Calculated properties

crystal; symmetry; functional; remark; result; experiment
CsCu2I3; Cmcm, No. 63; r²SCAN+rVV10; -; cell volume per atom 33.9 Å³/atom; volume = 34.94 Å³/atom (diffraction)
Pb4FeSb6S14; P21/c; HSE06+D3; "D3 may have made this false; near a switch in D3"; "elastic constant C33 73.7 GPa; elastic constant C44 27.9 GPa; elastic constant C66 15.7 GPa"; -